Simulation summary

CuAu-ordered GaInSb2 by LDA → G_VRH 25.67 GPa, VRH Young's modulus 65.77 GPa, stiffness matrix element C11 87.64 GPa, stiffness matrix element C12 23.37 GPa, stiffness matrix element C13 38.32 GPa, stiffness matrix element C33 75.16 GPa
In5P3As2 [Imm2] by GGA-PBEsol → G_VRH 29.91 GPa, VRH Young's modulus 77.31 GPa, Voigt-Reuss-Hill Poisson ratio ν_VRH 0.292, empirically predicted hardness HV 4.516 GPa, polycrystalline P-wave velocity 4.459 km s⁻¹, shear sound speed (polycrystalline) 2.416 km s⁻¹
PtRbCsCl3Br3 [R3m] by PET-MAD-S 1.6 (machine-learned potential) → G_VRH 6.63 GPa, VRH Young's modulus 16.76 GPa, stiffness matrix element C11 21.83 GPa, stiffness matrix element C12 7.63 GPa, stiffness matrix element C13 6.18 GPa, stiffness matrix element C33 23.03 GPa
AlP [P63mc], keeping the AlAs lattice by GGA-PBE → G_VRH 42.76 GPa, VRH Young's modulus 98.55 GPa, stiffness matrix element C11 109.1 GPa, stiffness matrix element C12 21.25 GPa, stiffness matrix element C13 11.44 GPa
KBr [Fm-3m], on the lattice of KI by GGA-PBE → G_VRH 4.05 GPa, VRH Young's modulus 9.22 GPa, stiffness matrix element C11 7.66 GPa, stiffness matrix element C12 2.52 GPa, stiffness matrix element C44 5.50 GPa; vs measured: unstrained KBr (Fm-3m): shear modulus = 8 GPa (polycrystal, 97% dense), C44 = 5.2 GPa (single crystal, extrapolated to 0 K); unstrained KBr (NaCl type, Fm-3m): C11 = 34.68 GPa (single crystal, 298 K, adiabatic), C12 = 5.8 GPa (single crystal, 298 K, adiabatic); unstrained KBr (cubic, Fm-3m): Young's modulus = 26.9 GPa (single crystal)
SiGe [R-3m], keeping the SiSn lattice by PET-MAD-S 1.6 (machine-learned potential) → G_VRH 36.53 GPa, VRH Young's modulus 71.90 GPa, stiffness matrix element C11 72.25 GPa, stiffness matrix element C12 -0.27 GPa, stiffness matrix element C13 -3.07 GPa, stiffness matrix element C33 77.37 GPa
Al4ZnMgS8 [F-43m] by GGA-PBEsol → G_VRH 40.06 GPa, VRH Young's modulus 104.4 GPa, stiffness matrix element C11 118.9 GPa, stiffness matrix element C12 73.43 GPa, stiffness matrix element C44 58.55 GPa
WZ InAs by LDA (remark: doubtful) → G_VRH 25.54 GPa, VRH Young's modulus 67.10 GPa, stiffness matrix element C11 95.84 GPa, stiffness matrix element C12 49.10 GPa, stiffness matrix element C13 33.38 GPa, stiffness matrix element C33 116.8 GPa; vs measured: InAs (F-43m): shear modulus = 28 GPa, Young's modulus = 74 GPa
hexagonal-diamond Ge, 2H diamond input geometry by GGA-PBEsol → G_VRH 46.15 GPa, VRH Young's modulus 112.4 GPa, stiffness matrix element C11 137.9 GPa, stiffness matrix element C12 37.72 GPa, stiffness matrix element C13 25.47 GPa, stiffness matrix element C44 37.07 GPa; vs measured: Ge (Fd-3m): shear modulus = 54.8 GPa, Young's modulus = 132 GPa
WZ InP by LDA → G_VRH 33.44 GPa, VRH Young's modulus 86.79 GPa, stiffness matrix element C11 120.0 GPa, stiffness matrix element C12 52.90 GPa, stiffness matrix element C13 39.79 GPa; vs measured: InP (F-43m): shear modulus = 34.3 GPa (isotropic average of measured elastic constants), Young's modulus = 89 GPa
Sn2CdZnO6 [R3] by MACE-MPA-0 (machine-learned potential) → G_VRH 35.56 GPa, VRH Young's modulus 97.70 GPa, stiffness matrix element C11 248.1 GPa, stiffness matrix element C12 124.5 GPa, stiffness matrix element C13 74.88 GPa, stiffness matrix element C33 162.1 GPa
Mg2Cd2S3Se [Cmmm] by GGA-PBE (remark: doubtful) → G_VRH 38.53 GPa, VRH Young's modulus 97.81 GPa, Voigt-Reuss-Hill Poisson ratio ν_VRH 0.269, polycrystalline P-wave velocity 5.145 km s⁻¹, shear sound speed (polycrystalline) 2.891 km s⁻¹, Debye temperature from elastic constants 351.7 K
ZrSnSe4 [Imma] by MACE-MPA-0 (machine-learned potential) → G_VRH 14.20 GPa, VRH Young's modulus 35.92 GPa
HfZnF6 [Fm-3m] by SevenNet-l3i5 (machine-learned potential) → G_VRH 29.88 GPa, VRH Young's modulus 80.45 GPa, stiffness matrix element C11 170.8 GPa, stiffness matrix element C12 45.27 GPa, stiffness matrix element C44 17.26 GPa, Voigt-Reuss-Hill Poisson ratio ν_VRH 0.346
Nb5P6 [P63/mcm] by SevenNet-l3i5 (machine-learned potential) → G_VRH 50.51 GPa, VRH Young's modulus 130.8 GPa, stiffness matrix element C11 178.9 GPa, stiffness matrix element C12 89.72 GPa, stiffness matrix element C13 80.52 GPa, stiffness matrix element C33 122.3 GPa
PdRuSi2 [Pmn21] by PET-OMat-S (machine-learned potential) → G_VRH 95.02 GPa, VRH Young's modulus 243.3 GPa, Voigt-Reuss-Hill Poisson ratio ν_VRH 0.280, polycrystalline P-wave velocity 6.355 km s⁻¹, shear sound speed (polycrystalline) 3.510 km s⁻¹, Debye temperature from elastic constants 480.9 K
AlGa2Sb3 [I-4m2] by PET-MAD-S 1.6 (machine-learned potential) → G_VRH 27.48 GPa, VRH Young's modulus 69.57 GPa, stiffness matrix element C11 91.85 GPa, stiffness matrix element C12 19.45 GPa, stiffness matrix element C13 37.34 GPa, stiffness matrix element C33 74.04 GPa
Al3P2As [P3m1] by GFN1-xTB (tight binding) → G_VRH 34.53 GPa, VRH Young's modulus 88.83 GPa, stiffness matrix element C11 123.6 GPa, stiffness matrix element C12 46.45 GPa, stiffness matrix element C13 38.02 GPa, stiffness matrix element C33 131.4 GPa
PdPtSe2S2 [P21] by rev-vdW-DF2 → G_VRH 21.29 GPa, VRH Young's modulus 55.29 GPa
Pb2CGe [P3m1] by MACE-MPA-0 (machine-learned potential) → G_VRH 17.89 GPa, VRH Young's modulus 47.91 GPa, stiffness matrix element C11 70.54 GPa, stiffness matrix element C12 36.26 GPa, stiffness matrix element C13 38.42 GPa, stiffness matrix element C33 79.99 GPa
SnSi2C3 [P3m1] by SevenNet-l3i5 (machine-learned potential) → G_VRH 80.30 GPa, VRH Young's modulus 204.2 GPa, stiffness matrix element C11 276.1 GPa, stiffness matrix element C12 117.2 GPa, stiffness matrix element C13 54.65 GPa, stiffness matrix element C33 334.6 GPa
Ho3LaN4 [Pm-3m] by SevenNet-l3i5 (machine-learned potential) → G_VRH 90.19 GPa, VRH Young's modulus 225.6 GPa, stiffness matrix element C11 254.5 GPa, stiffness matrix element C12 98.70 GPa, stiffness matrix element C44 99.44 GPa
NbZrHf2N4 [Cmmm] by PET-OMAD-S (machine-learned potential) → G_VRH 141.4 GPa, VRH Young's modulus 358.7 GPa, Voigt-Reuss-Hill Poisson ratio ν_VRH 0.269, polycrystalline P-wave velocity 6.368 km s⁻¹, shear sound speed (polycrystalline) 3.582 km s⁻¹, Debye temperature from elastic constants 529.6 K
TiRuAgAl [F-43m] by PET-OMAD-S (machine-learned potential) → G_VRH 32.85 GPa, VRH Young's modulus 92.44 GPa, stiffness matrix element C11 179.7 GPa, stiffness matrix element C12 159.0 GPa, stiffness matrix element C44 67.50 GPa, Voigt-Reuss-Hill Poisson ratio ν_VRH 0.407
Li3As [Fm-3m] by GGA-PBE → G_VRH 32.33 GPa, VRH Young's modulus 76.06 GPa, stiffness matrix element C11 57.76 GPa, stiffness matrix element C12 29.87 GPa, stiffness matrix element C44 56.14 GPa
RuGe [Pm-3m], keeping the RuSi lattice by CHGNet 0.3.0 (machine-learned potential) → G_VRH 32.12 GPa, VRH Young's modulus 93.95 GPa, stiffness matrix element C11 445.6 GPa, stiffness matrix element C12 406.2 GPa, stiffness matrix element C44 44.52 GPa, Voigt-Reuss-Hill Poisson ratio ν_VRH 0.463
Ag2CuSn [Pm] by MACE-MPA-0 (machine-learned potential) → G_VRH 18.47 GPa, VRH Young's modulus 51.12 GPa, Voigt-Reuss-Hill Poisson ratio ν_VRH 0.384, polycrystalline P-wave velocity 3.258 km s⁻¹, shear sound speed (polycrystalline) 1.412 km s⁻¹, Debye temperature from elastic constants 181.7 K
GeHf5N8 [F-43m] by PET-OMAD-S (machine-learned potential) → G_VRH 98.79 GPa, VRH Young's modulus 257.7 GPa, stiffness matrix element C11 336.8 GPa, stiffness matrix element C12 160.7 GPa, stiffness matrix element C44 106.7 GPa, Voigt-Reuss-Hill Poisson ratio ν_VRH 0.304
ZnCdTe2 [P3m1] by GGA-PBEsol → G_VRH 17.87 GPa, VRH Young's modulus 47.38 GPa, stiffness matrix element C11 68.66 GPa, stiffness matrix element C12 34.42 GPa, stiffness matrix element C13 28.54 GPa
Cd5Se4Te [I-4m2] by Stillinger-Weber (force field) → G_VRH 27.71 GPa, VRH Young's modulus 70.23 GPa, stiffness matrix element C11 87.36 GPa, stiffness matrix element C12 26.32 GPa, stiffness matrix element C13 36.09 GPa, stiffness matrix element C33 81.56 GPa
HgCdSSe [Pmm2] by PET-MAD-S 1.6 (machine-learned potential) → G_VRH 13.83 GPa, VRH Young's modulus 38.08 GPa, Voigt-Reuss-Hill Poisson ratio ν_VRH 0.376, polycrystalline P-wave velocity 3.302 km s⁻¹, shear sound speed (polycrystalline) 1.470 km s⁻¹, Debye temperature from elastic constants 163.6 K
Mg2Zn4S5Se [P3m1] by PET-OMat-S (machine-learned potential) → G_VRH 25.62 GPa, VRH Young's modulus 67.27 GPa, stiffness matrix element C11 94.51 GPa, stiffness matrix element C12 43.89 GPa, stiffness matrix element C13 36.73 GPa, stiffness matrix element C33 116.0 GPa